w-boron nitride, P = 5 GPa by DFT-PBEsol => lattice constant a 2.531 Å, lattice constant c 4.188 Å, density 3.546 g/cm³, mean distance to the nearest neighbour 1.553 Å, shortest distance from B to its first shell of neighbours 1.553 Å, longest distance from B to its first shell of neighbours 1.568 Å; vs observed: BN (wurtzite, P63mc) at ambient pressure: a = 2.553, c = 4.228 Å (XRD), density 3.48 g/cm³ (300 K)
ordered AlP₀.₅As₀.₅ (space group P3m1), under biaxial strain of +2.4% in the (112̄0) plane by DFT-PBEsol => lattice constant a 3.990 Å, lattice constant c 6.618 Å, density 2.966 g/cm³, mean distance to the nearest neighbour 2.420 Å, shortest distance from P to its first shell of neighbours 2.407 Å, longest distance from P to its first shell of neighbours 2.432 Å
MgGeN₂ (magnesium germanium nitride) (space group R3m), under biaxial strain of +1.2% in the (0001) plane by DFT-PBEsol => lattice constant a 3.238 Å, lattice constant c 16.12 Å, density 4.252 g/cm³, mean distance to the nearest neighbour 1.885 Å, shortest distance from Ge to its first shell of neighbours 1.763 Å, longest distance from Ge to its first shell of neighbours 2.011 Å; vs observed: unstrained MgGeN2 (Pna21): density 4.41 g/cm³ (X-ray density, X-ray powder diffraction)
GaBAsSb (space group R3m), +2.4% biaxial strain in the (0001) plane by DFT (r2SCAN) => lattice constant a 3.949 Å, lattice constant c 18.98 Å, density 5.388 g/cm³, mean distance to the nearest neighbour 2.250 Å, shortest distance from As to its first shell of neighbours 2.084 Å, longest distance from As to its first shell of neighbours 2.084 Å
cubic aluminum antimonide, [111] axis strained uniaxially by +1.5% by DFT-PBEsol => lattice constant a 6.173 Å, density 4.201 g/cm³, mean distance to the nearest neighbour 2.669 Å, shortest distance from Sb to its first shell of neighbours 2.669 Å, longest distance from Sb to its first shell of neighbours 2.686 Å, mean transverse strain -0.329 %; vs observed: unstrained AlSb (F-43m): a = 6.13 Å (single crystal, 300 K), density 4218 kg/m³, or 4.218 g/cm³ (298 K)
D022 vanadium trialuminide (space group I4/mmm), under biaxial strain of +3% in the (001) plane by DFT (r2SCAN) => lattice constant a 3.856 Å, lattice constant c 8.146 Å, density 3.615 g/cm³, mean distance to the nearest neighbour 2.727 Å, shortest distance from V to its first shell of neighbours 2.727 Å, longest distance from V to its first shell of neighbours 2.805 Å; vs observed: unstrained VAl3 (D0_22, I4/mmm): a = 3.78, c = 8.33 Å
ordered Sn₀.₅Si₀.₅O₂ (space group I4̄), [001] axis strained uniaxially by -1.2% by DFT (r2SCAN) => lattice constant a 5.275 Å, lattice constant c 7.686 Å, density 3.273 g/cm³, mean distance to the nearest neighbour 1.677 Å, shortest distance from Si to its first shell of neighbours 1.625 Å, longest distance from Si to its first shell of neighbours 1.625 Å
6H-SiC (space group P63mc), +0.8% uniaxial strain along [0001] by DFT-PBEsol => lattice constant a 3.078 Å, lattice constant c 15.24 Å, density 3.195 g/cm³, mean distance to the nearest neighbour 1.888 Å, shortest distance from C to its first shell of neighbours 1.887 Å, longest distance from C to its first shell of neighbours 1.906 Å; vs observed: SiC (6H, P63mc): density 3.22 g/cm³ (ceramic, commercial pressure-densified, proprietary additives); unstrained SiC (α, P63mc): a = 3.08, c = 15.1 Å (298 K)
γ-CuTi-type AgZr by DFT-PBEsol => lattice constant a 3.449 Å, lattice constant c 6.516 Å, density 8.532 g/cm³, mean distance to the nearest neighbour 2.879 Å, shortest distance from Zr to its first shell of neighbours 2.905 Å, longest distance from Zr to its first shell of neighbours 3.458 Å; vs observed: a = 3.47 Å (TiCu type (B11))
K2S (space group Fm-3m), at 2 GPa by DFT-PBEsol => lattice constant a 7.116 Å, density 2.033 g/cm³, mean distance to the nearest neighbour 3.081 Å, shortest distance from K to its first shell of neighbours 3.081 Å, longest distance from K to its first shell of neighbours 3.081 Å, change in volume -7.791 %; vs observed: K2S (C1 (antifluorite), Fm-3m) at ambient pressure: density 1.805 g/cm³; K2S (antifluorite, Fm-3m) at ambient pressure: a = 7.391 Å
CdZnS2 (space group R3m) by DFT-PBEsol => lattice constant a 3.944 Å, lattice constant c 19.56 Å, density 4.574 g/cm³, mean distance to the nearest neighbour 2.372 Å
rutile MgF2 (space group P42/mnm), +1% uniaxial strain along [001] by DFT-PBEsol => lattice constant a 4.628 Å, lattice constant c 3.095 Å, density 3.122 g/cm³, mean distance to the nearest neighbour 1.988 Å, shortest distance from F to its first shell of neighbours 1.988 Å, longest distance from F to its first shell of neighbours 2.011 Å; vs observed: unstrained MgF2 (rutile, P42/mnm): a = 4.62, c = 3.05 Å; unstrained MgF2 (sellaite, P42/mnm): density 3.177 g/cm³ (X-ray)
rock-salt yttrium monosulfide by DFT-PBEsol => lattice constant a 5.459 Å, density 4.940 g/cm³, mean distance to the nearest neighbour 2.729 Å, shortest distance from S to its first shell of neighbours 2.729 Å, longest distance from S to its first shell of neighbours 2.729 Å; vs observed: a = 5.466 Å, density 4.95 g/cm³
ZrHfCSi (space group P4/mmm) by DFT-PBEsol => lattice constant a 3.530 Å, lattice constant c 5.023 Å, density 8.220 g/cm³, mean distance to the nearest neighbour 2.496 Å
wurtzite boron phosphide, under biaxial strain of -2.4% in the (112̄0) plane by DFT-PBEsol => lattice constant a 3.128 Å, lattice constant c 5.148 Å, density 3.135 g/cm³, mean distance to the nearest neighbour 1.916 Å, shortest distance from B to its first shell of neighbours 1.916 Å, longest distance from B to its first shell of neighbours 1.936 Å; vs observed: unstrained BP (cubic, F-43m): density 2.97 g/cm³ (theoretical density)
rock-salt lead selenide, P = 2 GPa by DFT (r2SCAN) => lattice constant a 6.106 Å, density 8.351 g/cm³, mean distance to the nearest neighbour 3.053 Å, shortest distance from Pb to its first shell of neighbours 3.053 Å, longest distance from Pb to its first shell of neighbours 3.053 Å, change in volume -3.510 %; vs observed: PbSe (Fm-3m) at ambient pressure: density 8.15 g/cm³ (300 K); PbSe (cubic, Fm-3m) at ambient pressure: a = 6.14 Å